First-principles data

cubic BaSnO3 in Pm-3m, -1% uniaxial strain along [001]; PET-OMat-S (machine-learned potential); average volume per atom 14.6 Å^3/atom [expt.: unstrained BaSnO3 (Pm-3m): volume = 13.87 Å³/atom (diffraction)]
TaW3Mo2 in Cm; PBEsol; average volume per atom 15.9 Å^3/atom
Ba2SrTi3O9 in Pm; MACE-MPA-0 (machine-learned potential); average volume per atom 13.1 Å^3/atom
ordered SnZr0.5Ti0.5O3 in P4mm; PBE; average volume per atom 14.3 Å^3/atom
Sb in I4_1/amd; revTPSS; average volume per atom 28.2 Å^3/atom [expt.: Sb (R-3m): volume = 30.20 Å³/atom (diffraction)]
ordered Ti0.5Zr0.5O2 in Cmmm; PBE; average volume per atom 11.9 Å^3/atom
ThPt2Si2 in P4/nmm, (001) in-plane biaxial strain of -3%; PBEsol; average volume per atom 17.2 Å^3/atom
ordered Mg0.5Zn0.5O in P-4m2; PET-MAD-S 1.6+D3(BJ) (machine-learned potential); average volume per atom 11.7 Å^3/atom
beta-NiZn in Pm-3m, -1.2% strain applied along the [001] axis; r2SCAN; average volume per atom 11.6 Å^3/atom [expt.: unstrained NiZn (Pm-3m): volume = 12.30 Å³/atom (diffraction)]
Al2B3N5 in C2, (001) in-plane biaxial strain of -3%; PBEsol; average volume per atom 7.2 Å^3/atom
LaIn3 in Pm-3m; vdW-DF-cx; average volume per atom 26.2 Å^3/atom
Ta2NbN3 in R32, +1.6% biaxial strain in the (10-10) plane; PBEsol; average volume per atom 10.9 Å^3/atom